First-principles data

Q: What does optPBE-vdW give for NiTa2Se6 [C2/m, No. 12]?
A: The density of states within about 0.2 eV of the Fermi level is 0.197 states/eV per atom.

Task: estimate the DFT-HSE06 result for Ba2AgNiSb2 [P-6m2, No. 187].
Answer: density of states within about 0.2 eV of the Fermi level 0.217 states/eV per atom and largest spin moment on one atom 0.031 μB

Q: What does DFT-r2SCAN give for CuNi2AuIn2 [Cmmm, No. 65]?
A: The volume is 17.1 Å³/atom.

Task: estimate the DFT-PBEsol result for Rb2PdF3Cl [Amm2, No. 38].
Answer: lowest optical phonon at the zone centre (negative if imaginary) 68.78 cm⁻¹

Q: What does DFT-r2SCAN give for CoPt3Ni2Ti3 [Imm2, No. 44]?
A: The theoretical band gap is 0.00 eV.

Q: What does DFT-PBEsol give for strontium orthogermanate [P21/c, No. 14]?
A: The volume is 14.8 Å³/atom.

Task: estimate the HSE03 result for SrAg2 [P6/mmm].
Answer: density of states within about 0.2 eV of the Fermi level 0.342 states/eV per atom and mean Fermi velocity 8.416 10⁵ m/s

Task: estimate the MACE-MPA-0 (machine-learned potential) result for TaAl2 [P6422, No. 181].
Answer: energy of formation -0.16 eV/atom

Task: estimate the DFT-PBEsol result for LaMnSiN [P4/nmm] (-3.6% uniaxial strain along [001]).
Answer: mean transverse strain 1.213 %

Q: What does HSE03+SOC give for La3AuN3 [P4/mmm, No. 123] (ε_[100] = +2.25%, uniaxial)?
A: The theoretical band gap is 0.00 eV.

Q: What does RPA@r2SCAN give for Zr2MoAu [P4/mmm, No. 123]?
A: The energy of formation is -0.33 eV/atom.

Task: estimate the PET-OMAD-S (machine-learned potential) result for Ti4SiC3 MAX phase.
Answer: energy of formation -0.93 eV/atom

Q: What does MACE-MPA-0 (machine-learned potential) give for CuV2Se4 [C2/m, No. 12] (remark: without LO-TO splitting)?
A: The top optical phonon is 242 cm-1.

Experiment gives BaSi2 (orthorhombic, Pnma) a highest zone-centre phonon of 486 cm⁻¹ (film, Raman microscopy).
Q: What does DFT-PBEsol give for cubic barium silicide (remark: without LO-TO splitting)?
A: The top optical phonon is 368 cm-1.

Task: estimate the DFT-HSE06 result for NaCaIrH6 [P4/nmm, No. 129] (biaxially strained by +0.8% in the (001) plane).
Answer: theoretical smallest direct gap 4.789 eV, energy relative to the unstrained cell 0.290 meV/atom and mean in-plane stress, positive in tension 0.739 GPa

Task: estimate the DFT-PBEsol result for Sr2CoPO6 [Fm-3m].
Answer: net moment 0.40 μB/atom

Q: What does rVV10 give for C2HCl5 [Pnma, No. 62] (at p = 0.5 GPa)?
A: The volume is 19.9 Å³/atom.

Q: What does RS-DDH give for C3H12AlN [R3m, No. 160]?
A: The theoretical smallest direct gap is 8.781 eV.

Task: estimate the RPA@r2SCAN result for LaCuSO [R3m] (remark: doubtful: it includes the strain energy of another functional's geometry).
Answer: energy of formation -1.97 eV/atom

Q: What does r2SCAN+D3(BJ) give for C4H5BrN2O [P-1, No. 2] (remark: doubtful: two programs disagree under rVV10)?
A: The lattice constant c is 7.295 Å.

Q: What does AM05 give for Cr5Ir [P4/mmm, No. 123] (+3% biaxial (001) strain at constant perpendicular cell length) (remark: doubtful: the smearing may have much effect on the result)?
A: The net moment is 0.28 μB/atom.

Task: estimate the DFT-PBEsol result for IrCo5Ag2 [Amm2, No. 38] (ε_[001] = -1%, uniaxial).
Answer: density of states within about 0.2 eV of the Fermi level 1.155 states/eV per atom, spin polarisation near the Fermi level -65.25 %, largest spin moment on one atom 1.853 μB, energy relative to the unstrained cell 0.457 meV/atom and uniaxial stress, positive in tension -1.286 GPa

Q: What does DFT-PBEsol give for wolframite indium orthotantalate (biaxially strained by +2% in the (010) plane)?
A: The onset of strong absorption (10 per μm) is 3.940 eV, the reflectance at 589 nm is 16.79 %, the refractive index at 589 nm is 2.388, the extinction coefficient at 589 nm is 0.000 and the refractive index at 193 nm is 1.780.

Task: estimate the DFT-PBEsol result for Fe5Co3PtNi [P4mm] (-1% uniaxial strain along [110]).
Answer: density of states within about 0.2 eV of the Fermi level 0.864 states/eV per atom, spin polarisation near the Fermi level -59.89 %, largest spin moment on one atom 2.712 μB, energy relative to the unstrained cell 0.590 meV/atom and uniaxial stress, positive in tension -1.683 GPa

Q: What does BEEF-vdW give for H2Hg2O3 [P-3m1, No. 164]?
A: The theoretical band gap is 0.00 eV.

As measured, CrSBr (Pmmn) has an optical gap of 1.37 eV (20 K, exciton resonance from polarised reflectance).
Q: What does TPSSh give for chromium thiobromide [C2/m, No. 12]?
A: The theoretical band gap is 1.79 eV.

Q: What does DFT-HSE06 give for weberite-type La3NbO7 [Pnma, No. 62]?
A: The bulk modulus is 115 GPa.

Q: What does MACE-MPA-0 (machine-learned potential) give for Ba2SrTlO [P4/mmm, No. 123]?
A: The volume is 32.4 Å³/atom.

Task: estimate the DFT-r2SCAN result for V3W3RhGa [R3, No. 146].
Answer: density 12.60 g/cm³, mean distance to the nearest neighbour 2.495 Å, lattice constant a 6.906 Å, lattice constant c 8.391 Å and mean distance from the W site to its 14 nearest neighbours 2.833 Å

Task: estimate the DFT (LDA) result for ScTiPbN [P-3m1, No. 164] (ordered P-3m1 structure with 17% unlike-atom pairs).
Answer: density of states within about 0.4 eV of the Fermi level 0.528 states/eV per atom

Q: What does rVV10 give for C5FeO5 [C2/c, No. 15]?
A: The theoretical band gap is 3.35 eV.

Task: estimate the evGW0@r2SCAN result for zinc metagermanate ilmenite.
Answer: theoretical band gap 5.01 eV